DFT results

compound; space group; case; measured; method; remark; result
ordered Ge₀.₇₅Sn₀.₂₅O₂; P2/m, no. 10; -; -; r²SCAN; -; elastic Debye temperature θ_D 696.6 K
ordered Mg₀.₅Zn₀.₅S; R3̄m, no. 166; -; -; GGA-PBEsol; -; formation energy from the elements -0.9 eV per atom
CdIn₂N₄Si; I4̄2m, no. 121; at 10 GPa; -; GGA-PBEsol; -; lowest ω_opt(Γ) (< 0 if imaginary) 114.8 cm⁻¹
GaRu₃; Fm3̄m, no. 225; -; -; DFT-LDA; -; "density of states within about 0.2 eV of the Fermi energy 1.083 states/eV per atom; mean Fermi speed 2.111 10⁵ m/s; spin polarization near E_F 1.01 %; G_Hill 40.00 GPa; E_VRH 114.6 GPa; C11 285.2 GPa"
MoCoSi; P-62m; -; -; GGA-PBEsol; -; "C44 151.9 GPa; Hill-averaged Poisson ratio 0.296; aggregate compressional wave velocity V_P 7.172 km/s; transverse acoustic velocity v_T in polycrystalline form 3.858 km/s; elastic Debye temperature θ_D 555.2 K"
P₂YZr; R3̄m, no. 166; -; -; r²SCAN; -; electron-phonon resistivity at 300 K 22 uOhm cm
AlBa₂NbO₆; Fm3̄m, no. 225; on the lattice of Ba2AlBiO6; -; GW (G₀W₀@HSE06); -; calculated electronic band gap 5.0 eV
C₃Ca₃Se; Cmmm, no. 65; +1.5% uniaxial strain along [010], other dimensions held; -; r²SCAN; -; "strain-induced change in total energy 2.434 meV atom⁻¹; stress along the uniaxial loading direction (positive for tension) 2.433 GPa"
ordered ScTe₀.₅S₀.₅; P6₃/mmc, no. 194; -2.4% biaxial strain in the (0001) plane; -; GGA-PBEsol; -; calculated electronic band gap 0.0 eV
ordered Cu₂ZnSiSe₂.₅S₁.₅; P1, no. 1; -; -; PBE0; -; calculated E_g^dir 2.789 eV
AgCsO₂; Pmmm, no. 47; -; -; vdW-DF-C09; "doubtful: it relaxed to a cell whose proportions differ from the given one's by over 8%; without LO-TO splitting"; maximum zone-center phonon frequency (no LO-TO splitting) 538 cm⁻¹
SiC; P3m1; +1.5% biaxial strain in the (11-20) plane; unstrained SiC (3-layer polytype, F-43m): highest zone-centre phonon = 795 cm⁻¹ (Raman); GFN1-xTB (tight binding); without LO-TO splitting; maximum zone-center phonon frequency (no LO-TO splitting) 734 cm⁻¹
ordered CsBa₀.₅Sr₀.₅Bi; P4̄m2, no. 115; -; -; GGA-PBEsol; -; average volume per atom 51 A^3/atom
VS2; R-3m; -; -; LDA (VWN); -; magnetic moment per atom 0.0 μB/atom
As₂Se₃; P3̄m1, no. 164; +2.4% biaxial strain in the (0001) plane; unstrained As2Se3 (amorphous): optical gap = 1.76 eV (298 K, Tauc gap); B1WC; -; calculated electronic band gap 0.8 eV
MoO₈V₂; Cmm2, no. 35; -2.25% uniaxial strain along [010], other dimensions held; -; MACE-MPA-0 (machine-learned potential); -; "strain-induced change in total energy 5.315 meV atom⁻¹; stress along the uniaxial loading direction (positive for tension) -5.363 GPa"
CuGeHf; P6̄m2, no. 187; -; -; optB88-vdW; -; density of states within about 0.2 eV of the Fermi energy 0.463 states/eV per atom
ordered Ba₀.₅Sr₀.₅CuGa; P3̄m1, no. 164; -; -; HSE; -; formation energy from the elements -0.2 eV per atom
AgCN; P6mm, no. 183; -; -; evGW0@r2SCAN; -; calculated electronic band gap 2.9 eV
CsNO3; Pmmn; -1% biaxial strain in the (100) plane; -; SOGGA; -; calculated E_g^dir 3.095 eV
AlFeO₆Sr₂; Fm3̄m, no. 225; -; -; DFT-LDA; not the ground state; formation energy from the elements -3.0 eV per atom
CuNiSb₂Sr₂; P6̄m2, no. 187; -; -; HSE; -; density of states within about 0.2 eV of the Fermi energy 0.223 states/eV per atom
ordered LaAl₀.₅In₁.₅Te₃; Cm, no. 8; -; -; PET-OMat-S (machine-learned potential); -; formation energy from the elements -0.8 eV per atom
SeZn; P3m1, no. 156; +3% biaxial strain in the (0001) plane, other dimensions held; unstrained SeZn (F-43m): static permittivity = 9.1 (unclamped); r²SCAN; -; static dielectric constant 10
ordered Ta₀.₅Nb₀.₅OI₃; Cm, no. 8; -; -; vdW-DF3-opt2; doubtful; directionally averaged hole effective mass (harmonic mean) 0.857 m0
Bi₃In₈P₅; I4̄m2, no. 119; -; -; GGA-PBEsol; "doubtful; metallic, and in good metals electrons carry most of the heat; the lattice part leaves out scattering by electrons, so may be too high"; "isotropic average of the lattice thermal conductivity tensor at room temperature 3.448 W/m-K; mean phonon thermal conductivity κ_ph at room temperature, excluding phonon-isotope scattering 3.451 W/m-K"
AuHfZn₂; Immm, no. 71; -; -; HSE; -; calculated electronic band gap 0.0 eV
Au₂SrZn; R3̄m, no. 166; on the lattice of SrRh2Zn; -; r²SCAN; without LO-TO splitting; maximum zone-center phonon frequency (no LO-TO splitting) 191 cm⁻¹
TaNb2VN4; Pmm2; -; -; HSEsol+SOC; -; average volume per atom 10 A^3/atom
Ge₃Se₂Te; P2₁/m, no. 11; -; -; WC; -; directionally averaged hole effective mass (harmonic mean) 0.198 m0
wurtzite CdTe; P6₃mc, no. 186; -; CdTe (wurtzite, P63mc): band gap = 1.53 eV (nanostructure, micro-photoluminescence); GGA-PBEsol; -; calculated E_g^dir 0.688 eV
ordered MgSn₀.₅Si₀.₅N₂; I4̄2m, no. 121; -4.5% uniaxial strain along [100]; -; PET-OMat-S+D3(BJ) (machine-learned potential); -; average volume per atom 12 A^3/atom